SevenNet-0 (machine-learned potential) predicts that Pb3CdS4 in R-3m ((0001) plane strained biaxially by +1%) has an energy relative to the unstrained structure of 1.115 meV/atom and a ⟨σ_∥⟩ (tension positive) of 0.701 GPa.
MACE-MPA-0+D3(BJ) (machine-learned potential) gives SnPtS4 in P2/m (-0.75% biaxial strain in the (001) plane) a lowest zone-centre optic mode frequency (negative when imaginary) of 96.77 1/cm.
PET-OMat-S (machine-learned potential) gives Ru2RhNi in P3m1 a lowest zone-centre optic mode frequency (negative when imaginary) of 114.6 1/cm.
DFT-PBEsol predicts that Ga2In3AlN6 in Pmm2 (external pressure of 4 GPa) (remark: doubtful: the gap is so narrow that the bands may be inverted) has a reciprocal of the direction-averaged inverse hole effective mass of 0.574 m0.
optB88-vdW predicts that KBr in Pm-3m (remark: without LO-TO splitting) has a highest-frequency Γ mode without LO–TO splitting of 104 1/cm. As measured, KBr (Fm-3m) has a highest zone-centre phonon of 115 cm⁻¹ (film, far-infrared transmission).
DFT (r2SCAN) gives GeSi3 in Cmcm (+1.5% uniaxial strain along [001]) a cell length a of 7.760 Å, a unit-cell edge length b of 10.92 Å, a c of 3.942 Å, a crystal density of 3.120 g/cm^3, a mean nearest-neighbor separation of 2.365 Å and a shortest Ge–neighbor distance in the first coordination shell of 2.405 Å.
GLLB-SC predicts that 19H-silicon carbide ((10-10) plane strained biaxially by +0.5%) has a calculated minimum direct energy gap of 4.375 eV. When unstrained SiC (3C, F-43m) is measured, the smallest direct gap is 6.0 eV (298 K).
HSE06@PBE gives ZrSi2O6 in C222 (external pressure of 6 GPa) a calculated minimum direct energy gap of 7.060 eV.
DFT (r2SCAN) predicts that Hf3CN2 in C2/m (50% unlike-species pairs, C2/m ordering) has a DOS within ~0.4 eV of E_F of 0.243 states/eV per atom.
DFT-PBEsol gives lead iron tantalate in Fm-3m (+1% uniaxial deformation along [111]) (remark: not the ground state) a maximum atom-resolved spin moment of 4.003 μB and a uniaxial normal stress (compression negative) of 2.052 GPa. In experiments on unstrained Pb2FeTaO6 (alloy, R3m), the ordered moment is 3.08 μB (for Fe, 10 K, neutron powder diffraction).
r2SCAN+rVV10 gives BaPb3Al2Ta2O12 in I4mm (remark: doubtful) a conduction-band effective mass of 0.44 m0.
DFT-PBEsol predicts that WC-type niobium nitride in P-6m2 (+1% uniaxial deformation along [0001]) has a mean ε_trans of -0.173 %.